PbZnNCl (P3m1) (+3% biaxial strain in the (0001) plane) was studied in rev-vdW-DF2, where its a-axis lattice constant equals 3.694 Å, its unit-cell edge length c equals 8.049 Å, its density equals 5.622 g/cm3, its ⟨dNN⟩ equals 2.143 Å, its shortest bond length from Cl to its first coordination sphere equals 2.476 Å and its maximum distance from Cl to its first-shell neighbors equals 2.476 Å.
Within PBE, BiTaO4 (I-4m2) (at 5 GPa) is found to have an a-axis lattice constant of 3.966 Å, a unit-cell edge length c of 11.92 Å, a density of 8.042 g/cm3, a ⟨dNN⟩ of 2.034 Å and an avg. NN distance at the Ta site (6 neighbors) of 1.999 Å. When BiTaO4 (phase not stated) at ambient pressure is measured, the density is 9.149 g/cm³ (from XRD lattice parameters).
beta-BiI (C2/m) (+1% biaxial strain in the (100) plane) was studied in r²SCAN+D3(BJ), where its a-axis lattice constant equals 14.70 Å, its lattice constant b equals 4.422 Å, its unit-cell edge length c equals 10.71 Å, its density equals 6.751 g/cm3, its ⟨dNN⟩ equals 3.086 Å and its shortest bond length from I to its first coordination sphere equals 3.115 Å. Experimentally, BiI (C2/m) has a = 14.213, b = 4.423, c = 19.939 Å (single crystal, 295 K, single-crystal X-ray diffraction, on the paper's own axes).
Within PBEsol, ZnCdGe₂O₆ (R3, no. 146) (under 10 GPa) is found to have an a-axis lattice constant of 5.008 Å, a unit-cell edge length c of 13.96 Å, a density of 6.884 g/cm3, a ⟨dNN⟩ of 1.904 Å and an avg. NN distance at the Ge site (6 neighbors) of 1.897 Å.
BaAl₄ (I4/mmm, no. 139) (under 4 GPa) was studied in PBEsol, where its a-axis lattice constant equals 4.415 Å, its unit-cell edge length c equals 11.09 Å, its density equals 3.771 g/cm3, its ⟨dNN⟩ equals 2.778 Å, its shortest bond length from Al to its first coordination sphere equals 2.602 Å and its maximum distance from Al to its first-shell neighbors equals 2.652 Å. Experiment gives BaAl4 (I4/mmm) at ambient pressure a density of 3.54 g/cm³ (X-ray density). Experiment gives BaAl4 (body-centred tetragonal, I4/mmm) at ambient pressure a = 4.54, c = 11.16 Å.
Within PBE, LaY₃Ni₄Si₄ (P4mm, no. 99) is found to have an a-axis lattice constant of 4.081 Å and a unit-cell edge length c of 13.25 Å.
Within PBEsol, Hf₄Si₃Ge (P2/m, no. 10) (under 10 GPa) is found to have an a-axis lattice constant of 4.499 Å, a lattice constant b of 3.799 Å, a unit-cell edge length c of 7.555 Å, a density of 11.21 g/cm3, a ⟨dNN⟩ of 2.669 Å and an avg. NN distance at the Hf site (12 neighbors) of 2.853 Å.
ErGdIr2Ge4 (Immm) was studied in PBE+U, where its a-axis lattice constant equals 4.273 Å, its lattice constant b equals 8.945 Å and its unit-cell edge length c equals 16.19 Å.
Within PBEsol, Ge₃Si₃N₈ (Pm, no. 6) is found to have an a-axis lattice constant of 7.813 Å, a lattice constant b of 2.994 Å, a unit-cell edge length c of 7.844 Å, a density of 4.316 g/cm3, a ⟨dNN⟩ of 1.762 Å and a conventional unit-cell parameter β of 119.7 deg.
Within r²SCAN+rVV10, Ca₂SnGeF₈ (P4mm, no. 99) is found to have an a-axis lattice constant of 4.118 Å, a unit-cell edge length c of 9.716 Å, a density of 4.268 g/cm3, a ⟨dNN⟩ of 2.155 Å, a shortest bond length from Sn to its first coordination sphere of 2.104 Å and a maximum distance from Sn to its first-shell neighbors of 2.202 Å.
Within PBEsol, Mg₂SnGeO₆ (R3, no. 146) (under 2 GPa) is found to have an a-axis lattice constant of 5.114 Å, a unit-cell edge length c of 13.78 Å, a density of 5.360 g/cm3, a ⟨dNN⟩ of 1.951 Å, a shortest bond length from Ge to its first coordination sphere of 1.875 Å and a maximum distance from Ge to its first-shell neighbors of 1.972 Å.
Within PBE, WTa3O8 (Pmmm) is found to have an a-axis lattice constant of 2.846 Å, a lattice constant b of 7.063 Å, a unit-cell edge length c of 7.076 Å, a density of 9.980 g/cm3, a ⟨dNN⟩ of 2.022 Å and a shortest bond length from Ta to its first coordination sphere of 2.017 Å.
CdHgAsI (R3m) (-3% biaxial strain in the (0001) plane) was studied in LDA, where its a-axis lattice constant equals 4.305 Å, its unit-cell edge length c equals 22.70 Å, its density equals 7.038 g/cm3, its ⟨dNN⟩ equals 2.600 Å, its shortest bond length from Cd to its first coordination sphere equals 2.514 Å and its maximum distance from Cd to its first-shell neighbors equals 2.514 Å.
TiMo (Cmme, no. 67) was studied in LDA, where its a-axis lattice constant equals 3.089 Å, its lattice constant b equals 4.541 Å, its unit-cell edge length c equals 8.764 Å, its density equals 7.771 g/cm3, its ⟨dNN⟩ equals 2.623 Å and its d_min(Mo–any atom) equals 2.623 Å.
GeSiO₄ (C2, no. 5) (under uniaxial strain of -1.5% in the [100] direction) was studied in PBE, where its a-axis lattice constant equals 8.906 Å, its lattice constant b equals 5.061 Å, its unit-cell edge length c equals 9.072 Å, its density equals 2.880 g/cm3, its ⟨dNN⟩ equals 1.677 Å and its shortest bond length from Si to its first coordination sphere equals 1.644 Å.
AuMnC₂O₆ (R3̄, no. 148) (under 5 GPa) was studied in LDA, where its a-axis lattice constant equals 4.736 Å, its unit-cell edge length c equals 15.06 Å, its density equals 6.335 g/cm3, its ⟨dNN⟩ equals 1.460 Å, its shortest bond length from O to its first coordination sphere equals 1.286 Å and its maximum distance from O to its first-shell neighbors equals 1.286 Å.